PET-OMat-S+D3(BJ) (machine-learned potential) gives orthorhombic As1 Ca1 I1 Mg1 (Pmm2, no. 25) ((001) in-plane biaxial strain of +3%) a lowest optical phonon at the zone centre (negative if imaginary) of 43.23 cm⁻¹. MACE-MPA-0 (machine-learned potential) predicts that orthorhombic La2 Sc1 Ta1 (Pmm2, no. 25) has a lowest optical phonon at the zone centre (negative if imaginary) of 25.46 cm⁻¹. PBEsol gives tetragonal Hg5 Se4 Te1 (I-4m2, no. 119) (uniaxially strained by +1% along [001]) a lowest optical phonon at the zone centre (negative if imaginary) of 15.24 cm⁻¹. PBEsol gives rock-salt SnSe (Fm-3m) (+0.75% uniaxial strain along [001]) a lowest optical phonon at the zone centre (negative if imaginary) of 23.46 cm⁻¹. rigid-ion Morse (force field) gives BaSnTi2O7 (Imma) a lowest optical phonon at the zone centre (negative if imaginary) of -50.60 cm⁻¹. PBE gives tetragonal lithium indate (LiInO₂) (I4₁/amd, no. 141) (+2.4% equibiaxial strain in (001), other strain components zero) a lowest optical phonon at the zone centre (negative if imaginary) of 115.8 cm⁻¹, a mean electronic relative permittivity of 4.567, a long-wavelength refractive index (mean over directions) of 2.137 and a birefringence (extraordinary less ordinary index) of -0.010. PBEsol predicts that tetragonal Ag1 I2 Tl1 (I4/mcm, no. 140) ((001) in-plane biaxial strain of -0.5%) has a lowest optical phonon at the zone centre (negative if imaginary) of 21.64 cm⁻¹. PET-MAD-S 1.6 (machine-learned potential) predicts that trigonal C4 V3 W1 (P-3m1, no. 164) has a lowest optical phonon at the zone centre (negative if imaginary) of 117.5 cm⁻¹. PET-OMat-S (machine-learned potential) gives trigonal Mg6 S3 Se1 Te2 (P3m1, no. 156) a lowest optical phonon at the zone centre (negative if imaginary) of 23.36 cm⁻¹. PBEsol predicts that LuTaO4 (Cmmm) has a lowest optical phonon at the zone centre (negative if imaginary) of -60.90 cm⁻¹ and a mean electronic relative permittivity of 4.883. In the lab, LuTaO4 (M'-type fergusonite, P2/a, P2/c) shows an electronic permittivity of 4.18 (ceramic, 300 K, infrared reflectivity fit). PBE predicts that rhombohedral As1 Ga2 Sb1 (R3m, no. 160) (at the lattice parameters of In₂AsSb) has a lowest optical phonon at the zone centre (negative if imaginary) of 54.34 cm⁻¹. r2SCAN+rVV10 predicts that HfTe2 (P-3m1) has a lowest optical phonon at the zone centre (negative if imaginary) of 93.49 cm⁻¹. PBEsol gives LaLuO3 (P3m1) (-0.75% uniaxial strain along [11-20]) a lowest optical phonon at the zone centre (negative if imaginary) of 99.63 cm⁻¹. PBEsol gives orthorhombic Ta1 V1 W2 (Pmmm, no. 47) a lowest optical phonon at the zone centre (negative if imaginary) of 145.0 cm⁻¹. PW91 gives a sheet of PbSe a lowest optical phonon at the zone centre (negative if imaginary) of 34.55 cm⁻¹. GFN1-xTB (tight binding) gives GeSi2 (C2/m) a lowest optical phonon at the zone centre (negative if imaginary) of 86.48 cm⁻¹.